## Ta<sub>2</sub>GaScO<sub>8</sub> in Cm
DFT-PBE results
CBM effective mass: 3.26 m_e

## PdFe in R-3m
MEAM (force field) results
volume: 13.7 A^3/atom

## SnS in Pnma
PET-OMat-S (machine-learned potential) results
volume: 25.7 A^3/atom
expt.: volume 24.19 Å³/atom (diffraction)

## In<sub>2</sub>MgS<sub>4</sub> in I4<sub>1</sub>/amd, tin replacing indium (Sn<sub>In</sub>), 1 in 8
DFT-PBEsol results
unit-cell parameter a: 7.620 Å
c-axis lattice parameter: 10.78 Å
⟨d<sub>NN</sub>⟩ (dopant site, 6-fold coordination): 2.672 Å
ΔV<sub>atom</sub>/V<sub>atom</sub>: 0.569 %